Calculated properties

PET-MAD-S 1.6 (machine-learned potential) gives LiBeZrAu (space group F$\bar{4}$3m) (remark: without LO-TO splitting) a highest phonon wavenumber at q = 0 (without LO–TO splitting) of 378 cm-1.
LDA gives ZnMoN$_{2}$ (space group P6$_{3}$/mmc) (-0.5% equibiaxial strain in (0001)) an average volume per atom of 9.4 Å^3/atom.
GGA-PBEsol predicts that TiCoGe (space group P$\bar{6}$2m) (+1.2% equibiaxial strain in (0001)) has a lowest zone-center optical phonon frequency (negative if imaginary) of -36.69 cm-1.
LDA predicts that CaMg2H6 (space group P4/mmm) has a static dielectric constant κ of 12.6.
GGA-PBEsol gives BeZn5S3Te3 (space group P3m1) a B$_{0}$ of 62 GPa.
r²SCAN gives Sn7C (space group Pm) (+1.8% shear strain between [001] and [010]) a mean nearest-neighbour distance of 2.525 Å, a minimum distance from C to its nearest neighbors of 2.223 Å and a maximum distance from C to its first-shell neighbors of 2.445 Å.
r²SCAN gives PdAl$_{3}$ (space group P2$_{1}$/m) an intrinsic resistivity at 300 K of 11.9 micro-ohm cm.
AM05 gives ε-Co$_{3}$N (-2.25% equibiaxial strain in (11$\bar{2}$0)) a magnetic moment of 0.59 Bohr magnetons per atom.
r²SCAN+rVV10 gives SnCdSeTe (space group Pmn21) a lowest zone-center optical phonon frequency (negative if imaginary) of 30.38 cm-1.
r²SCAN predicts that Hg$_{3}$Be$_{2}$Se$_{5}$ (space group R3m) has a formation enthalpy of -0.40 eV atom⁻¹.
PET-OMAD-S (machine-learned potential) gives Sc$_{2}$TeSe (space group P$\bar{6}$m2) (ε_[0001] = +1.5%, uniaxial) an average volume per atom of 22.1 Å^3/atom.
N12-SX predicts that LiSrP (space group P6$_{3}$/mmc) (constrained to the LiBaP lattice) has a calculated minimum direct band gap of 1.534 eV.
MACE-MPA-0 (machine-learned potential) gives VNi$_{2}$Ag (space group P4/mmm) a formation enthalpy of 0.00 eV atom⁻¹.
r²SCAN predicts that GaAl$_{2}$P$_{2}$As (space group P3m1) (ε_[11$\bar{2}$0] = +2%, uniaxial) has a ΔE vs. the undeformed cell of 3.369 meV/atom and a uniaxial stress (tension positive) of 2.553 GPa.
HSE06 predicts that CdGePAs (space group I2$_{1}$2$_{1}$2$_{1}$) has a calculated E$_{gap}$ of 1.06 eV.
HSE06 gives Cr3Si-type V$_{3}$Ge (ε_[001] = -1.5%, uniaxial) a calculated E$_{gap}$ of 0.00 eV. As measured, unstrained V3Ge (A15, Pm-3n) has a band gap of 0 eV (a metal, no gap).
r²SCAN+rVV10 gives TiNiCuAl (space group F-43m) (-0.5% biaxial strain in the (001) plane) a DOS within ~0.2 eV of E$_{F}$ of 0.476 states/eV per atom, a ⟨v$_{F}$⟩ of 3.297 10⁵ m/s, a ΔE vs. the undeformed cell of 0.354 meV/atom and a mean in-plane stress σ$_{∥}$ (positive = tensile) of -0.877 GPa.
GGA-PBEsol predicts that Sn$_{6}$SiO$_{8}$ (space group F$\bar{4}$3m) has a B$_{0}$ of 43 GPa.
MACE-MPA-0 (machine-learned potential) predicts that CaSiN$_{2}$ (space group Cmce) has an average volume per atom of 13.0 Å^3/atom. In the lab, CaSiN2 (Pbca) shows a volume of 12.11 Å³/atom (150 K, diffraction).
rVV10 gives Au$_{2}$N$_{2}$C$_{2}$SO (space group Pm) (remark: doubtful) a direction-averaged hole mass m$_{h}$ (harmonic mean) of 0.989 m_e.
GGA-PBEsol predicts that TiCu2Al (space group Fm-3m) has an electron-phonon coupling parameter of 0.282 and a mean free path l$_{e}$ of conduction electrons at 300 K of 7.052 nm.
HSE06 gives CaPdAu$_{4}$ (space group Amm2) a calculated E$_{gap}$ of 0.00 eV.
GGA-PBEsol predicts that Mn$_{4}$Pt$_{3}$Ni (space group P4/mmm) (constrained to the Mn$_{4}$Co$_{3}$Ni lattice) has a magnetic moment of 1.32 Bohr magnetons per atom.
rev-vdW-DF2 predicts that PtSnTe$_{3}$S (space group P3m1) has a DOS within ~0.2 eV of E$_{F}$ of 0.499 states/eV per atom.
GGA-PBEsol gives B2 RuAl (space group Pm-3m) a highest phonon frequency at q = 0 for the cell used in the calculation of 363.4 cm-1, a Poisson's ratio ν$_{H}$ in the Hill approximation of 0.276, a longitudinal sound velocity v$_{l}$ (polycrystalline) of 6.826 km/s, a v$_{t}$ (polycrystal) of 3.796 km/s and a Debye temperature from elastic constants of 532.8 K. Experiment gives it a Poisson's ratio of 0.28 (polycrystal, experimental column of Table 8).
r²SCAN predicts that Cu$_{2}$Ga$_{2}$STe$_{3}$ (space group C2) (+1% equibiaxial strain in (001)) has a lowest zone-center optical phonon frequency (negative if imaginary) of 63.87 cm-1.
vdW-DF-cx gives MgPb$_{3}$S$_{4}$ (space group P3m1) (remark: without LO-TO splitting) a highest phonon wavenumber at q = 0 (without LO–TO splitting) of 320 cm-1.
AM05 predicts that PbWO$_{5}$ (space group Cm) has a calculated E$_{gap}$ of 0.36 eV.
r²SCAN+D3(BJ) predicts that AlInSi$_{2}$S$_{6}$ (space group Cm) (+2.4% uniaxial deformation along [100], cell otherwise fixed) has a lowest zone-center optical phonon frequency (negative if imaginary) of 66.19 cm-1.
BEEF-vdW gives Pt2TeSSe2 (space group C2/m) (remark: doubtful: it relaxed to a cell whose proportions differ from the given one's by over 8%) a formation energy referenced to the P2/m phases of PtSSe and PtTeSe of 15.14 meV/atom.
GGA-PBEsol predicts that Fe$_{6}$TlGe (space group P4/mmm) has an average volume per atom of 12.6 Å^3/atom.
GGA-PBEsol predicts that Sc$_{3}$SeS$_{2}$ (space group Cmcm) has a calculated E$_{gap}$ of 0.00 eV.